First-principles data

Formula  Symmetry  System  Method  Result  lab value
triclinic Ag₁₃Zn₂  P-1  -  DFT (r2SCAN)  shear modulus 20 GPa; Young's modulus 56 GPa  -
tetragonal NaBeN  P4/nmm  -  DFT (r2SCAN)  magnetic moment 0.00 μB/atom  -
hexagonal CuSe (copper monoselenide)  P6₃mc  (10-12) surface plane  DFT (r2SCAN)  surface energy 0.44 J/m2  -
tetragonal CoSn₂ (cobalt distannide)  I4/mcm  -  DFT (r2SCAN)  volume 18.1 Å³/atom  volume 18.42 Å³/atom (diffraction)
tetragonal Cu₁₆ZnGa₆ZrB₈S₃₂  P-4  -  r²SCANh  computed band gap with spin-orbit coupling 1.56 eV; density 4.27 g/cm³; energy above competing phases 24 meV/atom  -
tetragonal Cu₆NbO₈  I422  -  DFT (r2SCAN)  largest atomic moment 0.45 μB; magnetisation 0.00 T; size of the spin polarisation at Fermi level 0.00 %; lead of parallel spins over the best other order -40 meV per magnetic atom  -
tetragonal InN (indium(III) nitride)  P4₂/mnm  -  r²SCAN+rVV10  formation energy -0.10 eV/atom  InN (wurtzite, P63mc): formation enthalpy -21 kJ/mol (298 K)
rhombohedral Pt₃Ag(0001) slab  R-3m  -  RPA, on RPBE's structures  adsorption energy of CO in the RPA -1.23 eV  -